trigonal Ca2PbBr6 (space group P-31m) by r2SCAN → cell volume per atom 34 Å^3/atom
Ca2MgPd2 (space group Immm) by r2SCAN → cell volume per atom 23 Å^3/atom
Zn8N4HF3 (space group C222) by MS1 → cell volume per atom 11 Å^3/atom
orthorhombic TiCoSn (space group Pnma) by r²SCAN+rVV10 → cell volume per atom 17 Å^3/atom [experiment: TiCoSn (F-43m): volume = 18.08 Å³/atom (diffraction)]
tetragonal K2Cu2SiC3 (space group I4mm) by r2SCAN → cell volume per atom 26 Å^3/atom
SrLaCa2Au4Ga4 (space group C2/m) by SevenNet-0 (machine-learned potential) → cell volume per atom 23 Å^3/atom
monoclinic W2MoSeS3Te2 (space group Cm) by HSE06+D3 → cell volume per atom 21 Å^3/atom
monoclinic Ca3Bi3As2PS3 (space group Cm) by MACE-MPA-0 (machine-learned potential) → cell volume per atom 26 Å^3/atom
C40 TaGe2 (space group P6422) by SCAN → cell volume per atom 16 Å^3/atom [experiment: volume = 15.79 Å³/atom (diffraction)]
orthorhombic MgAg2SiS4 (space group Fmm2) by r2SCAN → cell volume per atom 22 Å^3/atom
cubic Cd3SnTe4 (space group Pm-3m) by r2SCAN → cell volume per atom 29 Å^3/atom
Ca3ScNBi2 (space group Immm) by PET-OMat-S (machine-learned potential) → cell volume per atom 26 Å^3/atom
monoclinic BaSrY2F10 (space group C2/m) by r2SCAN → cell volume per atom 20 Å^3/atom
orthorhombic YNi4Ge (space group Cmmm) by PET-OMat-S (machine-learned potential) → cell volume per atom 14 Å^3/atom
cubic Ba2CaRuO6 (space group Fm-3m) by PBEsol (remark: not the ground state) → cell volume per atom 14 Å^3/atom
triclinic Ni8SnAs2 (space group P-1) by r2SCAN → cell volume per atom 12 Å^3/atom